formula; space group; case; functional; mean atomic volume [A^3/atom]; experimental value
W₄Se₅STe₂; Cm; -; rVV10; 22.4; -
RbKTe; F4̄3m; -; r2SCAN; 49.1; -
Ag2Al; Cmmm; -; PET-MAD-S 1.6 (machine-learned potential); 16.5; -
pyrite IrO₂; -; -; r2SCAN; 9.8; IrO2 (P42/mnm): volume = 10.68 Å³/atom (diffraction)
Y2CN2O2; P63/mmc; -; PET-OMat-S (machine-learned potential); 14.1; -
Sn₂HfSe₆; R3̄; uniaxial strain ∥ [112̄0]: +1.2%; BEEF-vdW; 29.6; -
InAl3N2As2; P3m1; -; LDA; 17.1; -
Ni₂SrSi; R3̄m; -; PET-OMat-S (machine-learned potential); 18.5; -
TiZrBa₂O₆; Fm3̄m; -; MACE-MPA-0 (machine-learned potential); 14.2; -
AlInZrHf; P4mm; -; PET-OMat-S (machine-learned potential); 20.5; -
TaScMg; I4mm; -; LAK; 21.5; -
ordered Ga₀.₈Al₀.₂As; I4̄; -; PBEsol; 22.7; -
Y4GaPS2; P2/m; -; HSE06; 22.7; -
ZrBaAsPO₈; Cm; -; PBEsol; 15.4; -
cubic perovskite SrSiO₃; -; pressure: 15 GPa; r2SCAN+D4; 9.2; SrSiO3 (C2/c) at ambient pressure: volume = 14.92 Å³/atom (293 K, diffraction)
GeS₂; I4̄2d; biaxial ε_∥ = +2.4%, (110) plane; HSE06; 25.3; unstrained GeS2 (I-42d): volume = 22.88 Å³/atom (diffraction)
Al₅PtIr₄; P4/mmm; -; N12; 13.6; -
CdZnLa; P6₃/mmc; -; HISS; 25.5; -
ordered GeS₀.₈Se₀.₂; C2/m; -; PBEsol; 19.5; -
MnAlSn; Pnma; -0.8% biaxial strain in the (001) plane; r2SCAN; 15.2; -
Al₃Ir₃Zr₂HfMg₃; Imm2; -; PET-OMAD-S (machine-learned potential); 16.4; -
CuSrAsF; P4/nmm; -; HSE06; 18.4; -
Ni2Al; I4/mcm; at 8 GPa; r2SCAN; 11.4; -
galena (PbS); Fm3̄m; biaxial ε_∥ = +2%, (111) plane; LDA; 25.4; unstrained PbS (Fm-3m): volume = 25.98 Å³/atom (200 K, diffraction)